Computed values

[r2SCAN+rVV10] Bi3InS6 [Cm], Si_{Bi} center (site 3 of 3), 1/9 substitution: lattice parameter along the a axis = 6.821 Å, length of lattice vector b = 3.922 Å, c = 18.99 Å, mean dopant-site bond length (CN = 6) = 2.962 Å, relative change in volume per atom = 0.234 %
[r2SCAN+SOC] Ag2ZnGeS4 [Pmn21], (010) surface, 13.9 Å film (remark: doubtful: it includes the strain energy of another functional's geometry): specific surface energy = 0.24 J/m2
[HSE] SiO2 [P1], C substituting for O (site 3 of 8), 1 in 32 (remark: doubtful): computed widest band gap in the vicinity of the Fermi level = 4.091 eV [lab value: undoped SiO2 (quartz, P3121): band gap 9.0 eV (approximate)]
[r2SCAN+D3(BJ)] PtS6V2 [C2/m]: lattice parameter along the a axis = 11.69 Å, length of lattice vector b = 3.069 Å, c = 9.628 Å, volumetric mass density = 5.197 g/cm^3, mean nearest-neighbour distance = 2.342 Å, β angle of the conventional unit cell = 115.2 degrees
[r²SCAN] chalcopyrite CuGaSe2 [I-42d], O substituting for Se, 1 in 20: lattice parameter along the a axis = 5.585 Å, c = 10.98 Å, mean dopant-site bond length (CN = 4) = 2.296 Å, relative change in volume per atom = -1.822 %
[HSE] CeHg [Pm-3m] (remark: doubtful: it includes the strain energy of another functional's geometry): enthalpy of formation = -0.87 eV atom⁻¹
[vdW-DF3-opt1] Ba2Zn [I4/mmm]: computed VBM–CBM gap = 0.00 eV
[r2SCAN+SOC] TaTi (100) [Cmmm], 6.9 Å thick film (remark: doubtful: it includes the strain energy of another functional's geometry): specific surface energy = 2.27 J/m2
[MACE-MPA-0 (machine-learned potential)] Rb8Pt2As3P [Cm]: enthalpy of formation = -0.38 eV atom⁻¹
[PET-OMAD-S (machine-learned potential)] AlRhRuTi (110) [F-43m], 6.4 Å thick film: specific surface energy = 2.47 J/m2
[PET-OMAD-S (machine-learned potential)] As2GeSr2 [P2_1/c]: elastic-constant Debye temperature T_D = 249.7 K
[r2SCAN-L] AgBa2O4Sc [P4/mmm], Ca_{Sc} center, 1/4 substitution (remark: doubtful: it includes the strain energy of another functional's geometry): ΔE_sub = 4.38 eV
[rev-vdW-DF2] Bi3Se4 [R-3m]: volume = 29.1 Å³ per atom [lab value: volume 29.67 Å³/atom (diffraction)]
[r2SCAN+D4] Bi2O3 (010) [Pbcn], 10.4 Å thick film: electron affinity (EA) = 2.22 eV
[ωB97X] As2GeRb2 [Ibam]: computed widest band gap in the vicinity of the Fermi level = 5.502 eV, computed E_LUMO − E_HOMO = 5.502 eV
[r²SCAN] Ca5LaN4 (100) [C2/m], 7.6 Å thick film: N(E) within ~0.2 eV of E_F = 0.476 states/eV per atom